Calculated properties

As measured, bulk MgTe (β, wurtzite, P63mc) has a band gap of 3.49 eV (direct).
Task: estimate the r2SCAN+D3(BJ) result for the (10-10) surface of wurtzite MgTe (P63mc) (16.0 Å film).
Answer: calculated direct gap E$_{g}$,dir 2.977 eV

In the lab, bulk PbI2 (P-3m1) shows a band gap of 2.3 eV.
Task: estimate the HSE06@PBE result for a sheet of 2H-PbI2 (P-3m1) (1 layer).
Answer: calculated direct gap E$_{g}$,dir 3.589 eV

In experiments on bulk SiC (3C, F-43m), the smallest direct gap is 6.0 eV (298 K).
Task: estimate the PBE0@PBE result for 4H-SiC(10$\bar{1}$0) surface (H-terminated 8.0 Å slab).
Answer: calculated direct gap E$_{g}$,dir 4.430 eV

Task: estimate the HSE06+D3(BJ) result for monoclinic In$_{2}$GaSb$_{2}$As(010) surface (Cm) (slab thickness = 6.7 Å).
Answer: calculated direct gap E$_{g}$,dir 1.252 eV

Task: estimate the GGA-PBEsol result for rhombohedral CuYOS(11$\bar{2}$0) surface (R3m) (slab thickness = 9.5 Å).
Answer: calculated direct gap E$_{g}$,dir 1.644 eV

As measured, AgGa0.5In0.5Se2 (alloy, I-42d) has a band gap of 1.4 eV (optical transmission edge).
Task: estimate the GGA-PBEsol result for tetragonal Ag$_{2}$InGaSe$_{4}$ (I$\bar{4}$) (remark: doubtful: the gap is so narrow that the bands may be crossed or inverted).
Answer: calculated direct gap E$_{g}$,dir 0.045 eV

Task: estimate the r2SCAN+rVV10 result for a two-dimensional crystal of hexagonal ordered GaSe$_{0.5}$S$_{0.5}$ (P6$_{3}$mc) (N = 4 layers).
Answer: calculated direct gap E$_{g}$,dir 1.810 eV

Task: estimate the HSE06@PBE result for trigonal CaCd$_{2}$Sb$_{2}$(10$\bar{1}$1) surface (P$\bar{3}$m1) (slab thickness = 14.2 Å).
Answer: calculated direct gap E$_{g}$,dir 1.142 eV

Task: estimate the r²SCAN result for rhombohedral ordered Mg$_{0.5}$Cd$_{0.5}$S(11$\bar{2}$0) surface (R3m) (slab thickness = 8.1 Å).
Answer: calculated direct gap E$_{g}$,dir 2.903 eV

Task: estimate the LDA result for K2NiF4-type Ba$_{2}$ZrO$_{4}$.
Answer: calculated direct gap E$_{g}$,dir 3.125 eV

Experiment gives Cu2O (Pn-3m) a band gap of 2.0 eV (0 K).
Task: estimate the GGA-PBEsol result for cubic Cu$_{2}$O (Pn$\bar{3}$m).
Answer: calculated direct gap E$_{g}$,dir 0.461 eV

In the lab, BP (F-43m) shows a smallest direct gap of 4.25 eV (film, photo- and electroreflectance).
Q: What does GGA-PBEsol give for zinc-blende BP(110) surface (slab thickness = 20.8 Å)?
A: The calculated direct gap E$_{g}$,dir is 1.346 eV.

Experimentally, bulk ScN (rock-salt, Fm-3m) has a smallest direct gap of 2.1 eV.
Task: estimate the r²SCAN result for rock-salt ScN(001) surface (slab thickness = 13.4 Å).
Answer: calculated direct gap E$_{g}$,dir 0.353 eV

Task: estimate the GGA-PBE result for trigonal MgZn$_{3}$S$_{2}$Te$_{2}$(11$\bar{2}$0) surface (P3m1) (slab thickness = 10.4 Å).
Answer: calculated direct gap E$_{g}$,dir 1.712 eV

Q: What does r2SCAN+D3(BJ)-ATM give for tetragonal ordered Sc$_{0.75}$In$_{0.25}$N(110) surface (P4/mmm) (slab thickness = 4.6 Å)?
A: The calculated direct gap E$_{g}$,dir is 1.462 eV.

Task: estimate the PBE+D3(BJ) result for trigonal GaAl$_{2}$PAs$_{2}$(11$\bar{2}$0) surface (P3m1) (slab thickness = 4.0 Å).
Answer: calculated direct gap E$_{g}$,dir 2.012 eV